| Crystal | Symmetry | Case | Theory | Remark | Result | expt. |
|---|---|---|---|---|---|---|
| HfRe₂ | P6₃/mmc | (10-10) facet, 4.5 Å thick | MACE-MPA-0 (machine-learned potential) | - | surface energy 2.72 J/m² | - |
| Y₆TaNbO₁₄ | C2/m | - | PBEsol0 | doubtful: it includes the strain energy of another functional's geometry | energy of mixing from Y3TaO7 and Y3NbO7 in the Cmcm structure 0.016 meV/atom | - |
| ordered Mg₀.₂₅Zn₀.₇₅F₂ | Immm | - | r²SCAN | - | density 4.535 g/cm³; mean distance to the nearest neighbour 2.000 Å; lattice constant a 6.216 Å; lattice constant b 6.619 Å; lattice constant c 6.629 Å; mean distance from Mg to its 6 nearest neighbours 1.995 Å | - |
| TeSe₅ | C2 | P(Te) center, at a (010) biaxial strain of +1.5% (ordered structure's axes), site fraction 1/6 | PBE | doubtful: it includes the strain energy of another functional's geometry | substitution energy 0.49 eV | - |
| Sr₂ZnN₂ | I4/mmm | - | PBEsol | - | volume 18.6 Å³ per atom | volume 19.24 Å³/atom (diffraction) |
| In₅GaAl₂P₆Sb₂ | Fmm2 | - | SCAN | - | hole mass (harmonic mean over directions) 0.277 m_e | - |
| ordered In₀.₅Ga₁.₅O₃ | Cm | - | PBEsol | - | lattice constant a 12.60 Å; lattice constant b 3.141 Å; lattice constant c 5.942 Å; density 6.088 g/cm³; mean distance to the nearest neighbour 1.888 Å; β of the conventional cell 103.0 ° | - |
| TaN | - | slab cut parallel to the (11-20) plane, ~7 Å thick | PBEsol | - | lattice constant a 2.873 Å; lattice constant b 5.068 Å; mean distance to the nearest neighbour 2.135 Å; height between the outermost atoms 5.674 Å | - |
| Hg₂AlIn₃Se₈ | C2 | - | PET-OMAD-S (machine-learned potential) | - | volume 27.3 Å³ per atom | - |
| Pb₂HfTiO₆ | R3m | - | mBJ | - | hole mass (harmonic mean over directions) 0.764 m_e | - |
| Li₇Sn₂ | Cmmm | (110) facet, 11.9 Å thick | RPBE | doubtful: it includes the strain energy of another functional's geometry | surface energy 0.95 J/m² | - |
| wurtzite GaAs | P6₃mc | (10-10) facet, 3.4 Å thick | r²SCAN | - | ionization potential 5.53 eV | GaAs (F-43m): ionisation energy 5.56 eV |
| HfSnO₄ | Cmmm | (100) facet, 10.2 Å thick | HSE06@PBE | - | electron affinity 5.64 eV | - |
| KICl₂ | P2₁/c | neutral V(I) center (2-fold site), 32-atom host supercell | PBEsol | - | net spin moment of the cell 1 μB; largest spin moment on one atom 0.238 μB | - |
| TaNbCN | Pmm2 | W(Nb) center, substituted fraction x = 1/8 | r²SCAN | doubtful: it includes the strain energy of another functional's geometry | substitution energy 0.78 eV | - |
| Mg4ZnO5 | C2/m | (100) surface, 12.9 Å film | SCAN | - | electron affinity 3.94 eV | - |
| CaCdF4 | C2/m | (100) surface, 12.5 Å film | PBEsol | - | electron affinity 3.72 eV | - |
| TaRuN | P4/nmm | neutral V(Ta) center, 24-atom supercell, referenced to the pure elements | PET-OMAD-S (machine-learned potential) | - | formation energy 1.87 eV | - |
| HfTiN2 | Pmmn | neutral N vacancy (next to 2 Hf and 4 Ti), 32-atom cell, from the pure elements | PBEsol | - | formation energy 3.32 eV | - |
| CsCl-type HfCo | - | - | PW91 | doubtful | spin polarisation near the Fermi level -1.49 % | - |
| ordered Sn₀.₅Ge₀.₅ | Imm2 | (010) facet, 21.5 Å slab, dangling bonds saturated with H | HSE06 | doubtful: the step to a band edge, which was taken from another method's bands, may not hold here | calculated band gap 0.00 eV | - |
| alpha-cristobalite SiO₂ | - | Sb(Si) center, x_Sb = 12.5% | LDA | - | net spin moment of the cell 1 μB; largest spin moment on one atom 0.184 μB | - |
| SnSi2Ge3 | P3m1 | Sb substituting for Ge (next to 1 Si and 3 Sn), 1 in 12 | PBE | - | lattice constant a 4.123 Å; lattice constant c 10.20 Å; mean distance from the doped site to its 4 nearest neighbours 2.741 Å; change in volume per atom 2.358 % | - |
| GaAl₂Sb₃ | Imm2 | (010) facet, 19.8 Å thick | PBE | - | electron affinity 4.09 eV | - |
| Hf₄N₃ | R3m | neutral V(Hf) center (site 1 of 4), 28-atom host supercell | r²SCAN | - | density of states within about 0.4 eV of the Fermi level 0.357 states/eV per atom | - |
| AlBN₂ | P3m1 | (11-20) facet, 5.7 Å thick | r²SCAN | - | calculated band gap 2.86 eV | - |
| rutile SnO₂ | P4₂/mnm | (001) facet, 6.4 Å thick | PBE0@PBE | - | calculated band gap 3.22 eV | bulk SnO2 (rutile, P42/mnm): band gap 3.8 eV (powder, UV-vis-NIR diffuse reflectance) |
| TaNbWSe₄S₂ | - | isolated sheet | HSE03 | doubtful | electron affinity 5.30 eV | - |
| HfSnS2Se2 | P2/m | sheet, 2 layers | LDA | doubtful | density of states within about 0.2 eV of the Fermi level 0.182 states/eV per atom | - |
| SnSi3Ge4 | P3m1 | Bi substituting for Sn, 1 in 4 | PBEsol | - | density of states within about 0.4 eV of the Fermi level 0.149 states/eV per atom | - |
| Pb₄CdSTe₄ | R3m | (11-20) facet, 4.4 Å thick | SCAN | - | ionization potential 5.03 eV | - |
| Bi₂Sb₂S₃Te₃ | Cm | (010) facet, 4.1 Å thick | PBE | - | ionization potential 4.70 eV | - |